formula	space group	case	method	result	measured
CuPt-ordered AlGaAs$_2$	-	-2.25% uniaxial strain parallel to [0001]	revPBE	calculated band gap 0.89 eV	-
NbGaSr$_2$O$_6$	#123	[100]–[001] shear strain: +2.4%	MS2	calculated smallest direct gap 1.682 eV	unstrained NbGaSr2O6 (I4/m): band gap 3.8 eV (powder, diffuse reflectance)
orthorhombic PdS2	Pbca	-	rVV10	density of states within about 0.4 eV of the Fermi level 0.168 states/eV per atom	-
Al$_5$Ti$_3$	#47	+2% uniaxial strain parallel to [100]	PBE	calculated band gap 0.00 eV	-